Calculated properties

[PBE] GaScO3 [Cm]: conduction-band effective mass = 0.40 m_e
[PBE] Al2FeRu [P4/mmm]: ΔHf = -0.46 eV atom⁻¹
[PBE+D3(BJ)] WSTe [P-6m2], uniaxial [1-100] strain of +1%: calculated E_gap = 0.00 eV
[PBE] Pd2Co2Si3Ge [Pm]: DOS near EF (about ±0.2 eV) = 0.365 states/eV per atom
[PBEsol] caesium lead bromide [I4/mcm]: calculated lowest direct bandgap = 1.642 eV
[HSE06] boron nitride [F-43m]: calculated lowest direct bandgap = 10.55 eV [expt.: BN (hexagonal (h-BN), P63/mmc): smallest direct gap 6.45 eV (film, doped, 300 K, photocurrent excitation spectroscopy)]
[PBE+D3(BJ)] BiSbSe2Br2 [P21/m]: ΔHf = -0.60 eV atom⁻¹
[LDA] Sc2YLaO6 [Cm], (001) biaxial strain, ε = +2%: conduction-band effective mass = 1.43 m_e